Measurements on AuCu3 (Pm-3m) find a = 3.743 Å (L1_2, 293 K).
Task: estimate the r2SCANh result for L12 AuCu3.
Answer: lattice constant a 3.736 Å

Measurements on CaMgSiO4 (Pnma) find a = 11.105, b = 6.381, c = 4.821 Å (diffraction, on the paper's own axes).
Task: estimate the revTPSS result for monticellite (CaMgSiO4) [Pnma].
Answer: lattice constant a 11.156 Å, cell parameter along the b axis 6.381 Å and unit-cell edge length c 4.833 Å

Experiment gives TiNi (P21/m) a volume of 13.73 Å³/atom (diffraction).
Q: What does HSE06+D3 give for B2 titanium nickelide?
A: The volume is 13.1 Å^3/atom.

In the lab, PtCu3 (Pm-3m) shows a formation enthalpy of -43.19 kJ/mol (powder, direct synthesis calorimetry).
Task: estimate the PBE result for intermetallic PtCu3 [Pm-3m, No. 221].
Answer: formation enthalpy -0.14 eV per atom